{"formula": "Ti3C2Sn MAX phase", "sg": "P63/mmc", "xc": "DFT (PBEsol)", "formation energy from the elements [eV per atom]": -0.89}
{"formula": "MgZnO2", "sg": "P3m1", "case": "-4.5% biaxial strain in (0001), no Poisson relaxation", "xc": "rigid-ion Morse (force field)", "strain energy [meV/atom]": 53.54, "half-trace of the in-plane stress tensor (compression negative) [GPa]": -17.84}
{"formula": "In2AlN3", "sg": "P-3m1", "case": "uniaxial strain ε = +2.4% along [11-20]", "xc": "DFT (PBEsol)", "effective mass of electrons [m₀]": 0.13}
{"formula": "HfSi3C2Ge2", "sg": "P3m1", "xc": "rev-vdW-DF2", "density [g/cm³]": 5.953, "mean distance to the closest neighbouring atom [angstrom]": 2.167, "lattice parameter a [angstrom]": 3.095, "c-axis length [angstrom]": 29.05, "mean first-shell distance at the Hf site [angstrom]": 2.903}
{"formula": "HfSe2", "sg": "P63/mmc", "case": "at 2 GPa", "xc": "DFT (r2SCAN)", "N(E) within ~0.2 eV of EF [states/eV per atom]": 0.119}
{"formula": "Sn2S3Te", "sg": "P3m1", "xc": "PBE+D3(BJ)", "lattice parameter a [angstrom]": 3.750, "c-axis length [angstrom]": 11.98, "density [g/cm³]": 5.248, "mean distance to the closest neighbouring atom [angstrom]": 2.661}
{"formula": "GeSnO4", "sg": "P-42_1m", "xc": "DFT (PBE)", "formation energy from the elements [eV per atom]": -1.43}
{"formula": "CrB-type calcium monosilicide", "experimental value": "formation enthalpy = -99.21 kJ/mol (powder, 298 K, Knudsen effusion mass spectrometry and microbalance)", "xc": "PET-OMat-S (machine-learned potential)", "formation energy from the elements [eV per atom]": -0.54}
{"formula": "BaGa2B2", "sg": "I4/mmm", "xc": "PET-OMat-S (machine-learned potential)", "remark": "without LO-TO splitting", "highest optical phonon frequency at Γ [cm-1]": 401}
{"formula": "Ti2TaVS8", "sg": "Cmm2", "case": "(100) plane strained biaxially by +1.5%", "xc": "DFT (PBEsol)", "N(E) within ~0.4 eV of EF [states/eV per atom]": 0.472, "spin polarisation near the Fermi level [%]": 35.56, "largest single-site spin moment (m_max) [μB]": 1.027, "strain energy [meV/atom]": 5.319, "half-trace of the in-plane stress tensor (compression negative) [GPa]": 3.077}
{"formula": "perovskite CdVO3", "xc": "DFT (r2SCAN)", "N(E) within ~0.4 eV of EF [states/eV per atom]": 0.269, "spin polarisation near the Fermi level [%]": 98.98, "largest single-site spin moment (m_max) [μB]": 1.047, "E − E(Cmcm) [meV/atom]": 7.42}
{"formula": "thortveitite-type yttrium pyrosilicate", "case": "(100) plane strained biaxially by -1%", "xc": "DFT (r2SCAN)", "computed Eg^dir [eV]": 5.436}